Calculated properties

[DFT-PBE] TiWO4 (P2_1/c, No. 14), -1% [100] uniaxial strain: mean density of states in a window of roughly ±0.4 eV centred on E_F = 0.556 states/eV per atom, energy relative to the unstrained structure = 0.998 meV/atom, uniaxial stress σ (positive in tension) = -2.189 GPa
[PBE0@PBE] Bi3AsSeSTe4, isolated sheet, same cell size and shape as Bi3SbSeSTe4: theoretical smallest valence-to-conduction band gap at the same k-point = 2.045 eV
[DFT (LDA)] Al4Zr2C5 (R-3m), +1.5% biaxial strain in the (0001) plane: mean atomic volume = 12 Å3/atom [measured: unstrained Al4Zr2C5 (R3m): volume 11.86 Å³/atom (diffraction)]
[MACE-MPA-0 (machine-learned potential)] Pb2OS (R-3m, No. 166): bulk modulus = 70 GPa
[PBE0@PBE] NaO (P-62m, No. 189), (11-20) in-plane biaxial strain of -0.8%: theoretical smallest valence-to-conduction band gap at the same k-point = 5.053 eV
[DFT-PBEsol] Cu3Pt (C2/m, No. 12): mean atomic volume = 12 Å3/atom
[rev-vdW-DF2] Sn2NbS6 (P-3m1, No. 164), at 3 GPa: lattice constant a = 3.540 angstrom, lattice constant c = 16.72 angstrom, density = 4.783 g cm⁻³, mean nearest-neighbour distance = 2.535 angstrom, average Nb-site bond length (6 nearest neighbors) = 2.509 angstrom
[MACE-MPA-0 (machine-learned potential)] 4H-SiC (P6_3mc, No. 186), (10-10) in-plane biaxial strain of +1%: energy relative to the unstrained structure = 3.355 meV/atom, average in-plane stress (σ_xx + σ_yy)/2 (tensile > 0) = 5.003 GPa